Simulation summary

GGA-PBE run on CGe2Si3 (P3m1, no. 156), (11-20) surface plane, film 7.3 angstroms in thickness finished: work function = 4.63 eV
GGA-PBEsol run on Ir2NiSi6 (I4/mmm), (100) surface, 3.9 Å film finished: work function = 4.79 eV
GGA-PBE run on MoO6W, 2D form (remark: doubtful) finished: work function = 8.68 eV
r2SCAN meta-GGA run on orthorhombic iridium monosilicide, (001) surface plane, film 12.5 angstroms in thickness finished: work function = 4.88 eV; vs observed: IrSi (Pnma): work function = 5.08 eV (photoemission in UHV)
DFT-LDA run on RuCoSi2 (P21), (100) surface, 13.8 Å film finished: work function = 4.60 eV
r2SCAN meta-GGA run on PdNiGeSi, (100) film, about 8 Å thick (on the ordered crystal's own axes) finished: work function = 4.66 eV
GGA-PBEsol run on BInP2 (P3m1, no. 156), (11-20) surface plane, film 5.5 angstroms in thickness (remark: doubtful) finished: work function = 5.10 eV
GGA-PBE run on VSi (Amm2), (010) surface, 10.5 Å film finished: work function = 4.10 eV
r2SCAN meta-GGA run on AsBiNi2 (P-6m2, no. 187), (11-20) surface plane, film 5.7 angstroms in thickness finished: work function = 4.56 eV
GGA-PBEsol run on fcc Fe (Fm-3m), (001) surface, 7.0 Å film (remark: not the ground state) finished: work function = 4.52 eV; vs observed: Fe (γ, Fm-3m): work function = 4.31 eV (thermionic)
DFT-LDA run on ZrSeTe (P3m1), sheet, 2 layers (remark: doubtful) finished: work function = 5.22 eV
GGA-PBE run on ScInN2 (R-3m), (11-20) surface, 4.9 Å film finished: work function = 3.89 eV
AM05 run on CoAgAl4 (R-3m), (11-20) surface, 4.1 Å film finished: work function = 3.79 eV
r2SCAN meta-GGA run on calcium copper oxychloride (I4/mmm, no. 139), (100) surface plane, film 9.6 angstroms in thickness finished: work function = 4.47 eV
revPBE run on LiOH, neutral Li vacancy in a sheet, 24-atom cell finished: work function = 4.91 eV
GGA-PBE run on pilsenite (Bi4Te3) (R-3m, no. 166), (11-20) surface plane, film 11.1 angstroms in thickness finished: work function = 4.24 eV